Simulation summary

When B2PSb [R3m] (-1% uniaxial strain along [11-20]) is calculated with HSE06, the calculated bandgap energy is 0.76 eV.
When yttrium manganese ruthenium silicide (YMnRuSi2) [#119] is calculated with r2SCAN+rVV10, the atomic volume is 16.2 A^3/atom.
We ran PBEsol on B2Al4AsSb5 [P3m1] (+4.5% shear strain between [0001] and [1-100]) and found that its lowest zone-center optical phonon frequency (negative if imaginary) is 30.21 1/cm.
When scandium yttrium gallium nitride (ScY2Ga2N5) [#160] (using the ScIn2Ga2N5 cell parameters) is calculated with MACE-MPA-0 (machine-learned potential), the lowest zone-center optical phonon frequency (negative if imaginary) is -51.03 1/cm.
When CdSeTe5Zn5 [#8] is calculated with BLYP (remark: doubtful: it includes the strain energy of another functional's geometry), the alloy formation enthalpy from the Cm parent compounds Cd6Te5Se and Zn6Te5Se is 10.77 meV/atom.
We ran r2SCAN on strontium aluminum iron oxide (Sr6AlFeO2) [#225] (under uniaxial strain of -1% in the [111] direction) (remark: doubtful; without LO-TO splitting) and found that its highest phonon wavenumber at q = 0 (without LO–TO splitting) is 296 1/cm.
When VCuAl [I4mm] (on the lattice of TaCuAl) is calculated with HSE03+SOC, the DOS near EF (about ±0.2 eV) is 0.464 states/eV per atom and the average vF is 3.961 10⁵ m/s.
When calcium zinc cadmium silicide (Ca2ZnCdSi2) [#12] is calculated with r2SCAN+D4, the DOS near EF (about ±0.4 eV) is 0.202 states/eV per atom.
In the lab, unstrained WP2 (C2/m) shows a volume of 14.60 Å³/atom (diffraction). When WP2 [C2/m] (-1.5% uniaxial strain along [100]) is calculated with HSE06, the atomic volume is 14.3 A^3/atom.
We ran r2SCAN on Mn5SSe3Te [R3m] (on the lattice of Zn5SSe3Te) and found that its total magnetic moment per atom is 2.48 μ_B/atom.
When titanium tin sulfide (TiSnS4) [#156] (biaxial ε∥ = -3%, (0001) plane) is calculated with HISS, the calculated bandgap energy is 1.24 eV.
When In5AlN4As2 [P3m1] is calculated with r2SCAN, the lowest zone-center optical phonon frequency (negative if imaginary) is 25.45 1/cm.